DFT results

According to r2SCAN, Ga<sub>4</sub>Al<sub>2</sub>N<sub>5</sub>P (Cm, #8) (under an applied pressure of 6 GPa) has an atomic volume of 12.0 A^3/atom. According to r2SCAN, NbVReMoB<sub>4</sub> (Amm2, #38) (+0.5% isotropic strain within the (100) plane) has an atomic volume of 10.2 A^3/atom. According to LDA, Sn<sub>2</sub>SSe<sub>3</sub> (P3m1, #156) has an atomic volume of 22.7 A^3/atom. At the r2SCAN level, SbNbO4 (Cmc21) shows an atomic volume of 13.9 A^3/atom. Experiment gives SbNbO4 (Pna21) a volume of 13.47 Å³/atom (diffraction).